Calculated properties

According to PBEsol, Ga2PbTe4 (No. 119) has a lowest Γ-point phonon frequency excluding acoustic modes (imaginary reported as negative) of -83.19 cm⁻¹. According to PBE, AlN (Fm-3m) (at 3 GPa) (remark: without LO-TO splitting) has an ω_max(Γ) of 455 cm⁻¹. Measurements on AlN (F-43m) find a highest zone-centre phonon of 646 cm⁻¹ (film, infrared spectroscopic ellipsometry). According to HSE06@PBE, ilmenite O3SnZn (biaxial ε∥ = +0.5%, (0001) plane) has a theoretical minimum vertical band gap of 3.307 eV. Measurements on unstrained O3SnZn (R-3) find a band gap of 3.7 eV (powder, optical absorption). According to HSE06, a freestanding sheet of MoS4W (biaxial strain ε∥ = +6%) has a CBM depth below vacuum of 4.84 eV. According to PW91, a freestanding sheet of SeTeV (remark: doubtful: so small a gap may close between the k-points) has a theoretical energy gap of 0.05 eV. According to PBEsol, CHfPbSn (No. 156) (same cell size and shape as GePbCSn) has a density of states N(E) averaged over approximately EF ± 0.2 eV of 0.526 states/eV per atom. At the r2SCAN level, InGa2As3 (I-4m2) (+1.2% biaxial strain in the (001) plane) shows a theoretical energy gap of 0.45 eV. According to PBEsol, FeNi2Pd (No. 25) ([010], [100] shear strain component = +0.75%) has a ⟨dNN⟩ of 2.496 Å, a smallest first-neighbour distance of nickel of 2.444 Å and a longest Ni–X distance (X = first-shell neighbor) of 2.672 Å. At the HSE06 level, GeO8SiSn2 (No. 65) (biaxial ε∥ = +4.5%, (001) plane) shows a theoretical minimum vertical band gap of 2.417 eV. At the PET-OMat-S (machine-learned potential) level, C6MoNb3Ta2 (No. 156) (biaxial ε∥ = -2%, (11-20) plane) shows a strain energy per atom of 15.97 meV/atom and a half-trace of the in-plane stress tensor (compression negative) of -11.68 GPa. According to PBE, RbNaTiF6 (F-43m) has a compression modulus of 30 GPa. At the LAK level, layered perovskite O4Sr2Ti (biaxial ε∥ = -2%, (110) plane) (remark: doubtful) shows a direction-averaged hole mass mh (harmonic mean) of 1.560 mₑ. According to PBE0@PBE, H4Na2Pt (No. 139) (biaxial ε∥ = +3%, (100) plane) has a theoretical minimum vertical band gap of 3.927 eV. According to PBE, O4TiZr (No. 115) (same cell size and shape as HfZrO4) has a theoretical minimum vertical band gap of 2.269 eV. When unstrained O4TiZr (alloy, Pbcn) is measured, the band gap is 3.65 eV (diffuse reflectance at room temperature). At the PBE level, CdCu4O6Zn (No. 8) shows a crystal density of 5.698 g/cm^3, a ⟨dNN⟩ of 1.973 Å, a lattice parameter a of 7.216 Å, a unit-cell parameter b of 5.523 Å, a c-axis lattice parameter of 7.729 Å and a β angle of the conventional unit cell of 92.44 degrees. According to MACE-MPA-0 (machine-learned potential), B2 CoAl (Pm-3m) (+2% uniaxial strain along [111]) has a lowest Γ-point phonon frequency excluding acoustic modes (imaginary reported as negative) of 260.7 cm⁻¹.